Calculated properties

Calculations on Ta$_{2}$BS$_{2}$ in P$\bar{3}$m1 (wavelength: 633, thickness: 10) with DFT-PBE yield a chroma C* of 6, a share of sunlight that a flat surface absorbs of 59 %, a share of daylight that a film 10 nm thick passes of 54 % and a width of the hyperbolic range of photon energy of 1.14 eV.
Calculations on TlBa$_{2}$NbO$_{6}$ in Fm$\bar{3}$m (carriers: electrons) with a calculation of masses (PBEsol's bands fitted to HSE06's, without spin-orbit coupling) yield a least vertical distance from the electrons' band to the next, near its edge, in HSE06 of 1.29 eV.
Measurements on HfIrSi (C37 (Co2Si type), Pnma) find a band gap of 0 eV (a metal, no gap). With DFT-PBE, we obtain for HfIrSi in I4$_{1}$md a calculated band gap of 0.00 eV.
Calculations on NaMnSb in Cmcm with r2SCAN+rVV10 yield a mean electron effective mass of 1.07 m_e.
With r2SCAN+D3, we obtain for BaOsN in P4/mmm a difference between the highest and the lowest plasma frequency of 5.58 eV.
Calculations on NaVWO$_{6}$ in R3 (spin-restricted) with DFT-r2SCAN yield a volume of 11.9 Å³/atom.
Calculations on PdO$_{2}$ in P$\bar{3}$m1 (temperature: 300) with Boltzmann equation in r2SCAN+rVV10 yield a mean lattice thermal conductivity at 300 K by the Boltzmann equation in r2SCAN of 213.11 W/(m K), a lattice thermal conductivity in its worst direction at 300 K by the Boltzmann equation in r2SCAN of 6.35 W/(m K) and a share of the lattice thermal conductivity that is tunnelling between modes at 300 K by the Boltzmann equation in r2SCAN of 0.0 %.
Calculations on double perovskite Ca$_{2}$ZnWO$_{6}$ with DFT-r2SCAN yield a density of 6.07 g/cm³, an energy above competing phases of 16 meV/atom and a cohesive energy of 5.77 eV/atom.
With DFT-r2SCAN, we obtain for RbAgO in I4/mmm (remark: without LO-TO splitting) a highest zone-center phonon frequency of 500 cm-1.
With r2SCAN+rVV10, for the best-conducting or the mean polarisation, we obtain for Si$_{9}$Sb in I$\bar{4}$m2 an energy of the lowest plasmon for the best-conducting or the mean polarisation of 17.10 eV.
With DFT-r2SCAN, we obtain for CuBe$_{4}$ in P$\bar{3}$m1 a formation energy of 0.05 eV/atom.
With DFT-r2SCAN, we obtain for AgMgF$_{5}$ in C2/c a calculated Kane energy of the transition across the least direct gap of 0.00 eV.
Calculations on SrHg(SCN)4 in I222 (gap: HSE06, wavelength: 589, thickness: 500) with DFT-r2SCAN yield a calculated Kane energy of the transition across the least direct gap of 1.00 eV.
With PBE, for the best-conducting or the mean polarisation, we obtain for NaCl-type SnSb (wavelength: 633, thickness: 10) an energy of the lowest plasmon for the best-conducting or the mean polarisation of 4.61 eV and a photon energy at which transitions between bands give an ε2 of 1 for the best-conducting or the mean polarisation of 0.46 eV.
With DFT-r2SCAN, we obtain for Chevrel-phase HgMo$_{6}$S$_{8}$ a net magnetic moment of 0.00 μB/atom.
With DFT-r2SCAN, we obtain for BaHfS$_{3}$ in P6$_{3}$/mmc a net magnetic moment of 0.00 μB/atom.
With DFT-r2SCAN, we obtain for CaTiGeO$_{5}$ in Cc a volume of 12.1 Å³/atom.
With DFT-r2SCAN, we obtain for Be$_{2}$HfF$_{8}$ in I$\bar{4}$ an electronic permittivity by r2SCAN of 2.28.
When CaFe2P2 (I4/mmm) is measured, the volume is 14.84 Å³/atom (diffraction). Calculations on CaFe2P2 in I4/mmm with DFT-PBEsol yield a volume of 13.8 Å³/atom.
With DFT-PBEsol, we obtain for Pt$_{2}$Ge in I4/mmm a density of 15.60 g/cm³ and a states at Fermi level of 0.27 per eV per atom.
With DFT-r2SCAN, we obtain for TiTeSe in P$\bar{3}$m1 a share of sunlight that a flat surface absorbs of 60 % and a transmittance of daylight through a film 200 nm thick of 0.0 %.
Calculations on BiI2Br in Immm with r2SCAN+D4 yield a hole mass in the lightest direction of 0.88 mₑ, a hole mass in the heaviest direction of 1.77 mₑ, a holes' distance to the next band at their edge of 0.77 eV and a mean hole mass within the layers of 1.08 mₑ.
In experiments on TaSe2 (α), the density is 8.6 g/cm³. Calculations on 4Hb-TaSe$_{2}$ in P6$_{3}$/mmc with DFT-PBEsol yield a density of 8.91 g/cm³ and a states at Fermi level of 0.57 per eV per atom.
With DFT-r2SCAN, we obtain for K4BaP2Se in I4/mcm a volume of 31.7 Å³/atom.